DFT results

| formula | space group | case | functional | remark | result | expt. |
|---|---|---|---|---|---|---|
| trirutile-type NiTa$_2$O$_6$ | - | Rh$_\text{Ni}$, 1 out of 4 | HSE06 | doubtful: the moment doesn't fit the electron count, so bands are partly filled on this k-mesh | calculated widest gap near the Fermi level 2.232 eV; calculated gap between filled and empty levels 0.000 eV; net spin moment of the cell 6 μB; largest spin moment on one atom 1.736 μB | - |
| Ag$_2$ZnSiO$_4$ | Pc | - | HSE06 | - | calculated widest gap near the Fermi level 2.238 eV; calculated gap between filled and empty levels 2.238 eV | - |
| BaCrS2 | P4/nmm | - | SCAN+rVV10 | - | calculated widest gap near the Fermi level 0.544 eV; calculated gap between filled and empty levels 0.544 eV | - |
| AgAlO2 | P63/mmc | Cu substituting for Ag, 1 in 8 | Hartree-Fock | - | calculated widest gap near the Fermi level 11.15 eV; calculated gap between filled and empty levels 11.15 eV | undoped AgAlO2 (Pna21): band gap = 2.8 eV (powder) |
| LiZn$_2$GaSe$_4$ | I$\bar{4}$2m | V$_\text{Se}^{×}$, 40-atom supercell | HSE06 | - | calculated widest gap near the Fermi level 2.792 eV; calculated gap between filled and empty levels 2.792 eV | - |
| 21R-SiC | R3m | Bi$_\text{Si}$ (site 2 of 7), 14.3% Bi doping | rev-vdW-DF2 | - | calculated widest gap near the Fermi level 0.716 eV; calculated gap between filled and empty levels 0.000 eV | undoped SiC (21R, R3m): band gap = 2.86 eV (4.2 K, indirect, exciton gap (exciton binding energy not added)) |
| In5AlNP5 | P1 | O substituting for N, 1 in 4 | HSE06 | - | calculated widest gap near the Fermi level 0.215 eV; calculated gap between filled and empty levels 0.000 eV | - |
| Cd$_7$Se$_6$Te | I$\bar{4}$m2 | - | PBEsol | - | calculated widest gap near the Fermi level 0.347 eV; calculated gap between filled and empty levels 0.347 eV | - |
| NaInSeTe | Cc | - | DD-r2SCANH | - | calculated widest gap near the Fermi level 2.853 eV; calculated gap between filled and empty levels 2.853 eV | - |
| Mg$_3$ZnSi$_2$O$_8$ | R$\bar{3}$m | S$_\text{O}$ (3-fold site), 1 out of 16 | r2SCANh | - | calculated widest gap near the Fermi level 3.568 eV; calculated gap between filled and empty levels 3.568 eV | - |
| CoAsS | Pca2$_1$ | - | HSEsol | - | calculated widest gap near the Fermi level 1.677 eV; calculated gap between filled and empty levels 1.677 eV | band gap = 0.5 eV (cobaltite) |
| Cd4HgZn3Se8 | Cm | - | N12-SX | - | calculated widest gap near the Fermi level 1.344 eV; calculated gap between filled and empty levels 1.344 eV | - |
| Ga$_2$AlB$_3$As$_6$ | Cm | V$_\text{B}^{×}$ (site 3 of 3), 48-atom supercell | LDA | - | calculated widest gap near the Fermi level 0.312 eV; calculated gap between filled and empty levels 0.000 eV | - |
| In4Al4As3Sb5 | Cm | neutral Al vacancy (next to 2 As and 2 Sb), 32-atom cell | HSE06 | - | calculated widest gap near the Fermi level 0.700 eV; calculated gap between filled and empty levels 0.000 eV | - |
| GaB$_2$P$_2$Sb | P3m1 | As$_\text{P}$ (next to 3 B and 1 Ga), 1 out of 8 | HSE06 | - | calculated widest gap near the Fermi level 0.924 eV; calculated gap between filled and empty levels 0.924 eV | - |
| Cd$_2$SnBr$_6$ | C2/m | Hg$_\text{Cd}$, 1 out of 8 | PBE0 | - | calculated widest gap near the Fermi level 3.247 eV; calculated gap between filled and empty levels 3.247 eV | - |